Computed values

Within PET-OMat-S (machine-learned potential), B2 TiPt (remark: without LO-TO splitting) is found to have a highest zone-center phonon of 147 cm⁻¹.
Within PBE, layered perovskite caesium antimony bromide (+2% uniaxial deformation along [1-100], cell otherwise fixed) (remark: without LO-TO splitting) is found to have a highest zone-center phonon of 197 cm⁻¹. In experiments on unstrained Cs3Sb2Br9 (layered vacancy-ordered perovskite, P-3m1), the highest zone-centre phonon is 210 cm⁻¹ (powder, 300 K, Raman spectroscopy).
CuCr4AlTe8 (copper chromium aluminum telluride) (F-43m, no. 216) (ε_[110] = -1.2%, uniaxial) was studied in PBE, where its largest spin moment on one atom equals 2.961 μB, its energy relative to the unstrained cell equals 0.675 meV/atom and its uniaxial stress, positive in tension equals -0.674 GPa.
ordered Hf0.25Zr0.75O2 (P1, no. 1) (ε_[001] = -1.5%, uniaxial) was studied in PBE, where its longest distance from Hf to its first shell of neighbours equals 2.245 Å and its mean transverse strain equals 0.328 %.
Within PBEsol, C15 ScAl2 (Fd-3m, no. 227) (remark: without LO-TO splitting) is found to have a highest zone-center phonon of 474 cm⁻¹.
strontium manganese trioxide (I4/mcm, no. 140) was studied in PBE, where its largest spin moment on one atom equals 2.222 μB. Experimentally, SrMnO3 (cubic, Pm-3m) has an ordered moment of 2.6 μB (for Mn, 77 K).
Within r2SCAN, K2Pb2PSb (P3m1, no. 156) is found to have a theoretical band gap of 0.44 eV.
Within PET-MAD-S 1.6 (machine-learned potential), ordered Sc0.8Ga0.2N (R-3m, no. 166) is found to have an elastic constant C44 of 121.3 GPa, a Poisson's ratio (Hill average) of 0.234, a longitudinal speed of sound in a polycrystal of 8.997 km/s, a transverse speed of sound in a polycrystal of 5.302 km/s and an elastic Debye temperature of 789.7 K.
Within PBEsol, anosovite-type tritantalum pentanitride is found to have a hole mass (harmonic mean over directions) of 0.534 m_e.
Within HSE06@PBE, PbZn4Se5 (lead zinc selenide) (Imm2, no. 44) is found to have a theoretical band gap of 1.60 eV.
Within AM05, InBSb2 (Cm, no. 8) is found to have a formation energy of 0.50 eV per atom.
Within r2SCAN, BeCdHgSe3 (beryllium cadmium mercury selenide) (P3m1, no. 156) is found to have a hole mass (harmonic mean over directions) of 0.203 m_e, a shear modulus (Hill average) of 17.22 GPa, a Young's modulus (Hill average) of 46.77 GPa, an elastic constant C11 of 71.51 GPa and an elastic constant C12 of 39.00 GPa.
GaAl4As5 (R3m) was studied in PBE, where its volume equals 23.6 Å³ per atom.
Cd3HgSe2Te2 (Pmm2) was studied in SCAN, where its electron effective mass equals 0.04 electron masses.
GaVC2 (gallium vanadium carbide) (P63mc, no. 186) was studied in PET-OMat-S (machine-learned potential), where its formation energy equals 0.40 eV per atom.
Within PBE0@PBE, InGaAl2O6 (R3) (+2.4% biaxial strain in the (0001) plane, other dimensions held) is found to have a theoretical smallest direct gap of 4.927 eV.
Within PET-OMAD-S (machine-learned potential), Ca2TiGeAs4 (I-4, no. 82) (remark: without LO-TO splitting) is found to have a highest zone-center phonon of 324 cm⁻¹.
Within PBEsol, BaAl2TiO6 (P4/mmm) is found to have an electron effective mass of 0.92 electron masses.
2H-copper(I) gallium oxide (+1.6% (0001) biaxial strain, out-of-plane dimension fixed) was studied in PBE, where its lowest optical phonon at the zone centre (negative if imaginary) equals 49.10 cm⁻¹.
Within r2SCAN, MgZn (R-3m) is found to have a density of states within about 0.2 eV of the Fermi level of 0.365 states/eV per atom and a mean Fermi velocity of 11.99 10⁵ m/s.
KLaAu4O8 (I-4) (+2% biaxial strain in the (001) plane) was studied in HSE06@PBE, where its theoretical smallest direct gap equals 3.328 eV.
tungsten(IV) telluride (Pmn21, no. 31) (biaxially strained by -3.6% in the (001) plane) was studied in MS2, where its density of states within about 0.4 eV of the Fermi level equals 0.240 states/eV per atom.
Pd2Ni2SiGe3 (Pm) was studied in r2SCAN, where its density of states within about 0.2 eV of the Fermi level equals 0.308 states/eV per atom.
A nanosheet of AsSbSeTe2 was studied in PBE, where its electron affinity equals 4.27 eV.